Calculated properties

[r²SCAN] ordered Ta₀.₅Nb₀.₅N (space group No. 25), Pmm2 order with 33% unlike pairs (remark: doubtful: it includes the strain energy of another functional's geometry): enthalpy of formation = -1.37 eV per atom
[r²SCAN+SOC] C1 Ta1 (space group No. 189): enthalpy of formation = -0.23 eV per atom [experimental value: C1 Ta1 (Fm-3m): formation enthalpy -144.1 kJ/mol, or -0.7467 eV/atom (298 K)]
[TPSS] Ag5 In3 O4 (space group No. 6) (remark: doubtful: it includes the strain energy of another functional's geometry): enthalpy of formation = -0.28 eV per atom
[GGA-PBEsol] C2 Nb1 Si1 (space group No. 186): enthalpy of formation = 0.13 eV per atom
[SevenNet-0 (machine-learned potential)] Au3 Cd1 Ni1 Se4 (space group No. 215): enthalpy of formation = -0.05 eV per atom
[PET-MAD-S 1.6 (machine-learned potential)] ThCr2Si2-type BaZn₂P₂: enthalpy of formation = -0.85 eV per atom
[LDA] Pb5 S5 Se2 Sn2 (space group No. 160): enthalpy of formation = -0.55 eV per atom
[GGA-PBE] Cu1 Ga1 O6 Ti2 (space group No. 123): enthalpy of formation = -1.70 eV per atom
[GGA-PBEsol] Mg3Si2GeP6 (space group P31m): enthalpy of formation = -0.18 eV per atom
[r²SCAN] Al3 Ir1 Ni1 Rh1 (space group No. 99) (remark: doubtful: it includes the strain energy of another functional's geometry): enthalpy of formation = -0.97 eV per atom
[GGA-PBE] S5 Sn4 Zn1 (space group No. 139): enthalpy of formation = -0.42 eV per atom
[SevenNet-0 (machine-learned potential)] Hg1 Mg1 Te3 Zn1 (space group No. 8): enthalpy of formation = -0.51 eV per atom
[r²SCAN] C2 Si1 Ti4 Zn1 (space group No. 187): enthalpy of formation = -0.78 eV per atom
[rev-vdW-DF2] WSnS4 (space group Pmn21): enthalpy of formation = -0.53 eV per atom
[LDA] Ga3 Ge1 (space group No. 12): enthalpy of formation = 0.10 eV per atom
[LDA] Nb1 O5 Ta1 (space group No. 107) (remark: doubtful: it includes the strain energy of another functional's geometry): enthalpy of formation = -2.92 eV per atom
[GGA-PBE] B4 Co4 Sm1 (space group No. 86): enthalpy of formation = -0.49 eV per atom
[TPSS] cubic PbTiO₃, started as Pmmm (remark: doubtful: it includes the strain energy of another functional's geometry): enthalpy of formation = -2.36 eV per atom [experimental value: PbTiO3 (P4mm): formation enthalpy -1191 kJ/mol (single crystal, 298 K, Knudsen effusion mass spectrometry with DSC heat capacities)]
[AM05] As3 Cu1 Zn4 (space group No. 187) (remark: doubtful: it includes the strain energy of another functional's geometry): enthalpy of formation = 0.22 eV per atom
[GGA-PBEsol] In5B2N7 (space group R3m): enthalpy of formation = 0.11 eV per atom
[r²SCAN+rVV10] lautite (CuAsS) (space group Pnma) (remark: doubtful: it includes the strain energy of another functional's geometry): enthalpy of formation = -0.27 eV per atom [experimental value: formation enthalpy -64.11 kJ/mol (298 K, EMF with Cu+ solid electrolyte)]
[GGA-PBE] As3 Co12 Li2 P4 (space group No. 174): enthalpy of formation = -0.51 eV per atom
[PBE+U] Na2CdCrF7 (space group Ima2): enthalpy of formation = -2.88 eV per atom
[GGA-PBEsol] In1 Ti1 (space group No. 166) (remark: doubtful: it includes the strain energy of another functional's geometry): enthalpy of formation = -0.03 eV per atom